## K3Cu3Th2S7 [Cmcm], at the r2SCAN geometry
G0W0 from r²SCAN results
computed band gap: 2.67 eV
measured: optical gap 2.49 eV (at an unstated temperature, by optical spectroscopy)

## half-Heusler YNiBi
GW (G0W0 from r²SCAN) results
computed band gap: 0.47 eV

## Ag2ZnGeSe4 [I-4]
GW (G0W0 from r²SCAN) results
computed band gap: 1.46 eV

## BiCuOSe [P4/nmm], on the r2SCAN structure
G0W0 from r²SCAN results
computed band gap: 1.06 eV
measured: band gap 0.8 eV (ZrCuSiAs type)